Computed values

La4SnSe3 [I4/mmm] | HISS | calculated band gap 0.00 eV
Pt$_3$SeTe$_5$ [P31m], (10$\bar{1}$0)-oriented surface, 12.1 Å slab | r2SCAN meta-GGA | calculated band gap 0.00 eV
TiTa$_2$Ge$_6$ [C222], (001)-oriented surface, 13.5 Å slab | DFT (PBEsol) | calculated band gap 0.00 eV
Cu4C4N4TeSeS2 [Cm] | rev-vdW-DF2 | calculated band gap 1.72 eV
Ag$_4$Cu$_2$Ni$_3$ [Cm] | r2SCAN meta-GGA | calculated band gap 0.00 eV
InAl$_4$As$_3$Sb$_2$ [Imm2], (100)-oriented surface, 8.4 Å slab | HSE12s | calculated band gap 1.27 eV
Sn$_3$O$_4$ [P2$_1$/c], ultrathin sheet, 2-layer | r2SCAN+D3(BJ) | calculated band gap 2.30 eV; vs measured: Sn3O4 (P21/c): band gap = 2.46 eV (powder, nanostructure, UV-vis diffuse reflectance)
RhPt$_3$In [Cmcm], (001)-oriented surface, 7.9 Å slab | HSE06 hybrid DFT | calculated band gap 0.00 eV
Ni$_7$Zn$_3$ [C2/m], (010)-oriented surface, 3.6 Å slab | PBEsol+DMFT | calculated band gap 0.00 eV
HfTa$_2$NbC$_4$ [R3m], (11$\bar{2}$0)-oriented surface, 4.8 Å slab | DFT (PBEsol) | calculated band gap 0.00 eV
Co$_2$Ag$_2$Cu [C2/m], (001)-oriented surface, 11.0 Å slab | HSE06 hybrid DFT | calculated band gap 0.00 eV
Pt$_3$Te$_8$ [R$\bar{3}$], (0001)-oriented surface, 3.6 Å slab | r2SCAN meta-GGA | calculated band gap 0.00 eV